Calculated properties

rev-vdW-DF2 run on InVP2Cl2 (Pm, #6), (100) in-plane biaxial strain of +0.5% finished: largest spin moment on one atom = 1.756 μB, energy relative to the unstrained cell = 0.129 meV/atom, mean in-plane stress, positive in tension = 0.258 GPa
LDA+U run on Cd4MnS5 (R3m, #160), (0001) in-plane biaxial strain of -1% finished: largest spin moment on one atom = 4.459 μB
r²SCAN run on quadruple perovskite NaMn7O12 (Im-3, #204) finished: largest spin moment on one atom = 3.840 μB
PBEsol run on cobalt(II) fluoride, 2D sheet finished: largest spin moment on one atom = 2.614 μB
r²SCAN run on Fe2Ge3 (P-4c2, #116), using the Ru2Ge3 cell parameters finished: largest spin moment on one atom = 2.342 μB
HSEsol run on Mn2OSe (P-4m2, #115) finished: largest spin moment on one atom = 4.257 μB
PBE+U run on Li2Mn2Al2O7 (P-31c, #163) finished: largest spin moment on one atom = 3.930 μB
PBE+U run on Sr2NiTeO6 (I4/m, #87) (remark: not the ground state) finished: largest spin moment on one atom = 1.827 μB
PBE+U run on KV3Ge2O9 (P6_3/mmc, #194) finished: largest spin moment on one atom = 1.890 μB
r²SCAN run on MnSbO3 (C2/c, #15), FM ordering finished: largest spin moment on one atom = 3.983 μB
SCAN run on PbVO3 (P4mm, #99), ferromagnetic (110) sheets with alternating magnetization finished: largest spin moment on one atom = 0.968 μB
r²SCAN run on Ni4B6O15 (R3, #146) finished: largest spin moment on one atom = 1.200 μB
PBEsol run on Fe2CoPt3Ni2 (Pmm2, #25), (001) in-plane biaxial strain of +1.5% finished: largest spin moment on one atom = 3.026 μB, mean in-plane stress, positive in tension = 4.612 GPa
PBE run on Co6SiBi4 (P6_3/mmc, #194) finished: largest spin moment on one atom = 0.000 μB
r²SCAN run on vanadium(III) oxybromide, 2D sheet finished: largest spin moment on one atom = 1.883 μB
HSE06 run on MgNi2O4 (Fd-3m), spins ferromagnetic finished: largest spin moment on one atom = 1.153 μB
r2SCAN+rVV10 run on Rb3MoI6 (Fm-3m, #225), 15 GPa finished: largest spin moment on one atom = 2.351 μB
PBEsol run on Al3NiN (Pm-3m, #221), using the Fe3NiN cell parameters finished: largest spin moment on one atom = 0.000 μB
HSEsol run on NaCoF4 (Cmmm) finished: largest spin moment on one atom = 3.287 μB
PBE run on CaMnPt6Al3 (P6_3/mmc, #194) finished: largest spin moment on one atom = 3.730 μB
WC run on rhombohedral chromium(III) selenide (R-3, #148), (0001) in-plane biaxial strain of +2.4% finished: largest spin moment on one atom = 3.296 μB; vs experiment: unstrained Cr2Se3 (R-3): ordered moment 2.6 μB (for Cr, 6.5 K, quoted from the magnetic structure study of Adachi et al.)
PBE+U run on Mn2HfSnO6 (R3, #146) finished: largest spin moment on one atom = 4.498 μB
PBE+U run on PbFe2TiO6 (R3, #146), using the BaFe2TiO6 cell parameters finished: largest spin moment on one atom = 4.125 μB
PBE+U run on CaFeV3O8 (Cmc2_1, #36) finished: largest spin moment on one atom = 4.300 μB